Simulation summary

crystal; symmetry; case; measured; functional; remark; result
rhombohedral Sn2CdPb2S5; R3m, rhombohedral; -; -; HSE06; -; calculated band gap 0.60 eV
rhombohedral GeBi2Te4; R-3m, rhombohedral; -; band gap 0.19 eV (trigonal); DSH; -; calculated band gap 0.88 eV
trigonal GdLi3Sb2; P-3m1, trigonal; constrained to the Li3AcSb2 lattice; -; HSE06; -; net moment 1.17 μB per atom
Fe5CoNi; Cm; -; -; GAM; -; net moment 2.41 μB per atom
Ga2Sb4N3P3; P3m1; -; -; PBEsol; doubtful: the cell is unstable against strain in DFT; "elastic constant C11 84.22 GPa; elastic constant C12 66.47 GPa; elastic constant C13 16.90 GPa; elastic constant C33 55.21 GPa; elastic constant C44 -48.22 GPa"
rhombohedral ZnNiCo2Sc4; R-3m, rhombohedral; -; -; HSE03; -; density of states within about 0.2 eV of the Fermi level 0.569 states/eV per atom
triclinic ordered Sn2Si2H3Cl5; P-1, triclinic; -; -; r2SCAN+D3(BJ); -; volume 25.2 Å³ per atom
C13H9BrN2O2Se; P21/c; -; -; optPBE-vdW; doubtful: it includes the strain energy of another functional's geometry; energy of formation -0.09 eV per atom
Sc3GeN; Pm-3m; at 12 GPa; -; r2SCAN; -; volume 15.1 Å³ per atom
monoclinic CdLi2GeSe3Te; Cm, monoclinic; -; -; r2SCAN; -; mean distance from the Li site to its 4 nearest neighbours 2.574 Å
tetragonal Zn2CdBe2Se5; I-4m2, tetragonal; -; -; PET-OMat-S (machine-learned potential); without LO-TO splitting; top optical phonon 520 cm⁻¹
orthorhombic GeSn2Se2Te; Fmm2, orthorhombic; -; -; PBEsol; -; volume 26.2 Å³ per atom
tetragonal Cu2MgSiSe4; I-42m, tetragonal; -; -; LDA; -; calculated smallest direct gap 0.812 eV
tetragonal ordered BaZn3.5Cd0.5; P-4m2, tetragonal; -; -; PET-OMat-S (machine-learned potential); "doubtful: it relaxed to a cell whose proportions differ from the given one's by over 8%; without LO-TO splitting"; top optical phonon 146 cm⁻¹
hexagonal AlMnNb; P6_3/mmc, hexagonal; magnetic moments reversed on every other (0001) plane; -; HSE06; -; "density of states within about 0.4 eV of the Fermi level 0.724 states/eV per atom; largest spin moment on one atom 4.011 μB; energy relative to the ferromagnetic start 514.7 meV per Mn atom"
Mg2SiO4; P-3m1; -0.8% biaxial strain in the (0001) plane; unstrained Mg2SiO4 (Pnma): volume 10.37 Å³/atom (diffraction); PBEsol; -; volume 10.3 Å³ per atom